- TaSiC$_{2}$ (space group P6$_{3}$mc): PBE+SOC formation energy 0.1 eV per atom
- ordered Hf$_{1.5}$Ti$_{1.5}$C$_{2}$ (space group P3m1), under an applied pressure of 12 GPa: DFT (r2SCAN) lattice constant a 3.120 Å, lattice constant c 15.31 Å, density 9.354 g/cm³, mean distance to the nearest neighbour 2.131 Å, shortest distance from Hf to its first shell of neighbours 2.162 Å, longest distance from Hf to its first shell of neighbours 2.287 Å
- Ag$_{2}$InGaSe$_{4}$ (space group I$\bar{4}$), +2.4% biaxial strain parallel to (110), zero out-of-plane strain: revPBE+D3 calculated smallest direct gap 0.284 eV; vs experimental value: unstrained AgGa0.5In0.5Se2 (alloy, I-42d): band gap 1.4 eV (optical transmission edge)
- ZrNbN$_{2}$ (space group P$\bar{6}$m2), +1% (0001) biaxial strain: optB88-vdW volume 12 Å³ per atom
- CdHgZnTe$_{3}$ (space group P3m1): Stillinger-Weber (force field) bulk modulus 46 GPa
- HfPt$_{2}$Te$_{6}$ (space group C2/m): r2SCAN+D3(BJ)-ATM density of states within about 0.2 eV of the Fermi level 0.231 states/eV per atom
- Ta2Nb2WP5 (space group R-3m): DFT-PBE formation energy -0.4 eV per atom
- AlVO$_{4}$ (space group I$\bar{4}$m2), +0.5% (100) biaxial strain: CHGNet 0.3.0 (machine-learned potential) energy relative to the unstrained cell 0.344 meV/atom, mean in-plane stress, positive in tension 0.972 GPa